Calculated properties

[rigid-ion Morse (force field)] O8Si2SnZr (space group No. 71), (001) plane strained biaxially by -4.5%: mean atomic volume = 9.6 Å³ per atom
[DFT (r2SCAN)] KO4ScSi (space group No. 173): ΔE_f = -3.12 eV/atom
[DFT (PBE)] CCrMo (space group No. 156): mean atomic volume = 11.2 Å³ per atom
[DFT (PBEsol)] Al3InO6 (space group No. 146): calculated minimum direct band gap = 3.720 eV
[DFT (PBEsol)] wurtzite lithium bromide: Voigt–Reuss–Hill shear modulus = 6.06 GPa, E_Hill = 16.58 GPa, elastic modulus C11 = 29.08 GPa, elastic modulus C12 = 17.63 GPa, elastic modulus C13 = 16.23 GPa; vs measured: LiBr (NaCl structure, Fm-3m): Young's modulus = 37.67 GPa (polycrystal, 298 K, Voigt-Reuss-Hill average of single-crystal constants, from single-crystal elastic constants); LiBr (rock salt, Fm-3m): shear modulus = 15.06 GPa (295 K, Hill average of single-crystal elastic constants, ultrasonic pulse)
[DFT (r2SCAN)] TaP (space group P-6m2), +2.4% biaxial strain in the (0001) plane: frequency of the lowest Γ-point optical mode (negative values denote imaginary frequencies) = 312.1 1/cm
[MACE-MPA-0 (machine-learned potential)] AlAs2Ga2P (space group No. 156), (11-20) plane strained biaxially by +0.75%: mean atomic volume = 22.8 Å³ per atom
[DFT (PBE)] LaAgOS (lanthanum silver oxysulfide) (space group No. 129): ΔE_f = -2.00 eV/atom
[DFT (r2SCAN)] FeSe, sheet, +3% biaxial strain in its plane (remark: doubtful): density of states N(E) averaged over approximately E_F ± 0.2 eV = 0.564 states/eV per atom
[DFT (PBEsol)] PbZnO2 (space group P4/nmm), +3% biaxial strain in the (001) plane (remark: doubtful: the gap is so narrow that the bands may be inverted): hole conductivity effective mass (directional harmonic mean) = 0.769 m₀
[HSE06@PBE] Ba2BiTaO6 (space group Pmm2), +1.5% biaxial strain in the (001) plane: calculated energy gap = 3.05 eV; vs measured: Ba2BiTaO6 (R-3): band gap = 3.2 eV (film, 40 nm, optical absorption)
[PET-OMat-S (machine-learned potential)] Mo7W (space group No. 10): mean atomic volume = 15.8 Å³ per atom
[DFT (PBE)] Hf3S8Zr (space group No. 115) (remark: without LO-TO splitting): highest optical phonon frequency at Γ = 372 1/cm
[SevenNet-0 (machine-learned potential)] BiO6Pb2Ta (space group No. 25) (remark: doubtful: it includes the strain energy of another functional's geometry): ΔE_f = -1.75 eV/atom
[DFT (r2SCAN)] O4TaTi (space group No. 115), at the lattice parameters of YTaO4: magnetic moment = 0.16 μB/atom
[PET-OMat-S (machine-learned potential)] CGaGeV (space group No. 156): frequency of the lowest Γ-point optical mode (negative values denote imaginary frequencies) = 73.68 1/cm
[DFT (PBE)] Ge3N16Si9 (space group No. 1), (100) plane strained biaxially by -0.5%: static dielectric constant κ = 8.6
[DFT (PBE)] Mg2N2Sr (space group No. 164), (0001) plane strained biaxially by -2.4%: E(ε) − E(0) = 11.78 meV/atom, average in-plane normal stress (+ tensile, − compressive) = -5.513 GPa
[PBE0@PBE] GeO3Sn (space group No. 12), (001)-plane biaxial strain: +1.5%, cell clamped out of plane: calculated minimum direct band gap = 2.435 eV
[MACE-MPA-0 (machine-learned potential)] GeSi3Ti3Zr (space group No. 6), (001) plane strained biaxially by -1.2%: E(ε) − E(0) = 3.438 meV/atom, average in-plane normal stress (+ tensile, − compressive) = -2.895 GPa
[DFT (PBEsol)] CoCu (space group No. 187): incompressibility = 192 GPa
[SevenNet-0+D3(BJ) (machine-learned potential)] AlN6Sc5 (space group No. 12): mean atomic volume = 10.7 Å³ per atom
[hybrid DFT (HSE06)] MgO4Zn3 (space group No. 215), uniaxially strained by -1.5% along [001]: calculated energy gap = 2.90 eV; vs measured: Mg0.25Zn0.75O (alloy, wurtzite, P63mc): band gap = 3.8 eV (film, 300 K, optical absorption)
[GW (G₀W₀@PBE)] Ge2SSe (space group No. 11): calculated energy gap = 1.23 eV; vs measured: Ge2SSe (alloy, Pnma): band gap = 1.28 eV (optical absorption)